cubic CaY<sub>6</sub>Te<sub>8</sub> (calcium yttrium telluride) (Fm-3m, #225)
functional: DFT-HSE06
calculated band gap: 0.00 eV

tetragonal La<sub>2</sub>IrPd<sub>3</sub>Sb<sub>4</sub> (lanthanum iridium palladium antimonide) (P-4m2, #115)
functional: DFT-r2SCAN
calculated band gap: 0.00 eV

La2CuAgAs2O2 (P-4m2)
functional: DFT-r2SCAN
calculated band gap: 0.00 eV

K2V3O8 (P4bm)
functional: DFT-HSE06
calculated band gap: 2.98 eV
measured: optical gap 0.5 eV (in the basal plane, ab-plane reflectance with Kramers-Kronig analysis)

Tl2InPuBr6 (P21/c)
functional: r2SCAN+U
calculated band gap: 1.67 eV

monoclinic Cs<sub>3</sub>Cr<sub>2</sub>O<sub>8</sub>H (C2/m, #12)
functional: DFT-HSE06
calculated band gap: 4.37 eV

monoclinic MgV<sub>3</sub>O(PO<sub>4</sub>)<sub>3</sub> (P2<sub>1</sub>, #4)
functional: DFT-HSE06
calculated band gap: 2.34 eV

monoclinic C<sub>10</sub>H<sub>12</sub>CoN<sub>6</sub>O<sub>6</sub> (C2/c, #15)
functional: r2SCAN+rVV10
calculated band gap: 1.48 eV

orthorhombic Ba<sub>2</sub>IrO<sub>5</sub> (barium iridium oxide) (Pnma, #62)
functional: DFT-HSE06
calculated band gap: 2.01 eV

monoclinic NbCl<sub>5</sub> (niobium pentachloride) (P2<sub>1</sub>/c, #14)
functional: r2SCAN+rVV10
calculated band gap: 2.58 eV
measured: NbCl5 (C2/m): band gap 2.7 eV

orthorhombic Ca<sub>2</sub>GaAlO<sub>5</sub> (calcium gallium aluminum oxide) (Cmc2<sub>1</sub>, #36)
functional: DFT-HSE06
calculated band gap: 5.23 eV

monoclinic intermetallic Sc<sub>8</sub>PtZn<sub>2</sub> (C2/m, #12)
functional: DFT-r2SCAN
calculated band gap: 0.00 eV